{"compound": "Mg4CdHgS6", "space_group": "P1", "method": "MACE-MPA-0 (machine-learned potential)", "formation energy [eV per atom]": -1.08}
{"compound": "Cu", "experiment": "shear modulus = 46 GPa (fcc), Young's modulus = 117 GPa (fcc), C11 = 168.4 GPa (single crystal, 300 K, adiabatic), C12 = 121.4 GPa (single crystal, 300 K)", "method": "r2SCAN", "density of states within about 0.2 eV of the Fermi level [states/eV per atom]": 0.282, "mean Fermi velocity [10⁵ m/s]": 11.53, "shear modulus (Hill average) [GPa]": 57.29, "Young's modulus (Hill average) [GPa]": 153.9, "elastic constant C11 [GPa]": 200.9, "elastic constant C12 [GPa]": 144.5}
{"compound": "PdNiSn2", "space_group": "P4mm", "method": "r2SCAN", "lattice constant a [Å]": 3.660, "lattice constant c [Å]": 5.367, "density [g/cm³]": 9.299, "mean distance to the nearest neighbour [Å]": 2.635, "shortest distance from Ni to its first shell of neighbours [Å]": 2.673, "longest distance from Ni to its first shell of neighbours [Å]": 2.715}
{"compound": "CaZnSSe", "space_group": "P63mc", "method": "vdW-DF-C09", "hole mass (harmonic mean over directions) [m_e]": 0.469}
{"compound": "Ti2TaCu6", "space_group": "P6/mmm", "method": "optB88-vdW", "density of states within about 0.2 eV of the Fermi level [states/eV per atom]": 0.534}
{"compound": "Ti4CoNi3Si4", "space_group": "Pm", "method": "mBEEF", "density of states within about 0.4 eV of the Fermi level [states/eV per atom]": 0.604}
{"compound": "CePt2Al2", "space_group": "P4/nmm", "method": "SevenNet-0 (machine-learned potential)", "lowest optical phonon at the zone centre (negative if imaginary) [cm⁻¹]": 25.66}
{"compound": "Al3PO7", "space_group": "R3m", "method": "MACE-MPA-0 (machine-learned potential)", "shear modulus (Hill average) [GPa]": 84.46, "Young's modulus (Hill average) [GPa]": 216.1, "elastic constant C11 [GPa]": 272.4, "elastic constant C12 [GPa]": 102.1, "elastic constant C13 [GPa]": 102.8, "elastic constant C33 [GPa]": 310.6}
{"compound": "LiNi5", "space_group": "Cmmm", "method": "MACE-MPA-0 (machine-learned potential)", "remark": "without LO-TO splitting", "highest zone-center phonon [cm⁻¹]": 464}
{"compound": "LaF3", "space_group": "P63/mmc", "experiment": "volume = 13.70 Å³/atom (diffraction)", "method": "SevenNet-0 (machine-learned potential)", "volume [Å³ per atom]": 14.0}
{"compound": "Si5C", "space_group": "P2/m", "system": "-2.25% biaxial strain in the (001) plane", "method": "PET-OMAD-S (machine-learned potential)", "volume [Å³ per atom]": 15.7}
{"compound": "Ge4STe3", "space_group": "R3m", "method": "TPSSh", "computed band gap [eV]": 0.65}
{"compound": "FeCo4Pd2Pt3", "space_group": "Pmm2", "system": "at 10 GPa", "method": "EAM (force field)", "volume [Å³ per atom]": 12.4}
{"compound": "Ta3Zn", "space_group": "Pm-3n", "system": "on the lattice of Ta3Au", "method": "LDA (VWN)", "remark": "doubtful", "density of states within about 0.2 eV of the Fermi level [states/eV per atom]": 1.367}
{"compound": "CsSbN2", "space_group": "Fd-3m", "system": "at 2 GPa", "method": "PBEsol", "volume [Å³ per atom]": 21.5}
{"compound": "RuNiCu3Al5", "space_group": "P4mm", "method": "LDA", "density of states within about 0.2 eV of the Fermi level [states/eV per atom]": 0.221}
{"compound": "SrPb5Te6", "space_group": "C2/m", "system": "+1.5% biaxial strain in the (001) plane", "method": "PBEsol", "hole mass (harmonic mean over directions) [m_e]": 0.202, "energy relative to the unstrained cell [meV/atom]": 2.532, "mean in-plane stress, positive in tension [GPa]": 0.796}
{"compound": "MoSn2", "space_group": "P6222", "method": "PET-OMAD-S (machine-learned potential)", "formation energy [eV per atom]": -0.05}
{"compound": "Cs2LiInCl6", "space_group": "Fm-3m", "method": "HSE06", "computed smallest direct gap [eV]": 4.308}
{"compound": "V6MnCo", "space_group": "Cmmm", "system": "+1.5% biaxial strain in the (010) plane", "method": "HISS", "computed band gap [eV]": 0.00}
{"compound": "BaSn", "space_group": "P4/mmm", "method": "PBEsol", "remark": "doubtful", "density of states within about 0.2 eV of the Fermi level [states/eV per atom]": 0.492, "mean Fermi velocity [10⁵ m/s]": 7.517, "energy relative to the P63/mmc structure [meV/atom]": -93.73}
{"compound": "Ti4CrMoPt2", "space_group": "P4/mmm", "system": "on the lattice of Ti4CrMoCo2", "method": "r2SCAN", "mean distance to the nearest neighbour [Å]": 2.627, "mean distance from the Pt site to its 8 nearest neighbours [Å]": 2.701}
{"compound": "MgBeCd2Te4", "space_group": "P3m1", "system": "on the lattice of MgBeZn2Te4", "method": "PBEsol+D3(BJ)", "computed smallest direct gap [eV]": 1.443}
{"compound": "C9H3BCl4F2N2", "space_group": "P-1", "method": "HISS", "electron effective mass [electron masses]": 3.04}